Simulation summary

GaIr2B2 in No. 139, (103) surface plane; DFT (PBE); work function 4.99 eV
half-Heusler lanthanum platinum bismuthide, (100) surface plane; DFT (PBE); surface energy 0.76 J m⁻²
lead metatantalate in No. 15; DD-r2SCANH with spin-orbit coupling; theoretical electronic band gap 4.93 eV
Th2BiN2 in No. 139; r2SCAN+rVV10; volume per atom 23.1 Å^3/atom [expt.: volume 22.62 Å³/atom (diffraction)]
Nd8CaS9F8 in No. 129; DFT (r2SCAN); density ρ 5.67 g/cm^3; energy relative to competing phases 10 meV per atom
C14 zirconium dialuminide in No. 194; DFT (r2SCAN); net magnetic moment μ 0.00 μB per atom
Ni3Sb2Se2 in No. 164; DFT (r2SCAN); density ρ 7.50 g/cm^3; energy relative to competing phases 30 meV per atom; E_coh per atom 3.72 eV/atom; D(E_F) 0.29 per eV per atom
strontium selenite in No. 11; rev-vdW-DF2; net magnetic moment μ 0.00 μB per atom
beryllium-doped GaSb with a dopant concentration of 10^19.72 cm⁻³, grown at 700 °C and anion share 0.8; HSE (33% exact exchange) defect energies in mass action (remark: in holes, at the solubility limit); log₁₀ of the upper limit on doping in cm⁻³ 20.20
copper Σ5(310) tilt boundary with boron and titanium impurities; PBE; separation work 3.25 J m⁻²; average segregation energy -1.18 eV per solute; embrittlement potency -0.680 eV per solute
Fe2TbSi2 in No. 139, (001) surface plane, alternate slab termination, spin-restricted; DFT (r2SCAN); surface energy 1.80 J m⁻²
Ba5Si3 in No. 140; r2SCAN+rVV10; density ρ 4.35 g/cm^3; energy relative to competing phases 28 meV per atom; E_coh per atom 3.67 eV/atom; D(E_F) 0.40 per eV per atom
AuCa3N in No. 221, (110) surface plane; r2SCAN+rVV10; work function 2.78 eV
Hf2Br6Cl in No. 2, (001) surface plane, against: TiO2; HSE06, with the vacuum from r2SCAN+rVV10; ionization energy (HSE06) 5.10 eV; HSE06 electron affinity 3.90 eV
Sn3MoTi4 in No. 162, (0001) surface plane; DFT (r2SCAN); r2SCAN-calculated chlorine adsorption energy ΔE_Cl -2.67 eV; OH adsorption energy using the regularized-restored SCAN (r²SCAN) functional -2.77 eV; ΔE(Cl*) − ΔE(OH*) computed with r2SCAN 0.10 eV
Zr center in a FER zeosil containing 0 Ge; PBE-D3; CH3CN binding strength 111 kJ mol⁻¹; density ρ 1.84 g/cm^3; pore limiting diameter 4.1 Å
Si: silicon with 1 F, 3 Si and 1 H added, in charge state +2, structure 49d520; DFT (r2SCAN); energy referenced to the starting point -0.79 eV
LiY2Ru in Fm-3m; r2SCAN+rVV10; formation energy from the elements -0.22 eV/atom
HgNa3KO3 in No. 129; DFT (r2SCAN); theoretical electronic band gap 2.34 eV
DyNi2B2 in C2/c; DFT (r2SCAN) (remark: 4f moments left out); net magnetic moment μ 0.00 μB per atom
Al-doped 4H-SiC (10^17.3 cm⁻³) grown at 1600 °C with an anion share of 1; HSE06 defect energies in mass action; log₁₀ of the free-hole density n_h in cm⁻³ 16.58; dopant supersaturation -1.45 eV
KHf3Pd5 in P4/nmm; r2SCAN+rVV10; theoretical electronic band gap 0.00 eV
AlGaBeTe4 in No. 82, (102) surface plane; r2SCAN+rVV10; surface energy 0.56 J m⁻²
BaGeCl4 in No. 4; vdW-DF-cx; volume per atom 27.1 Å^3/atom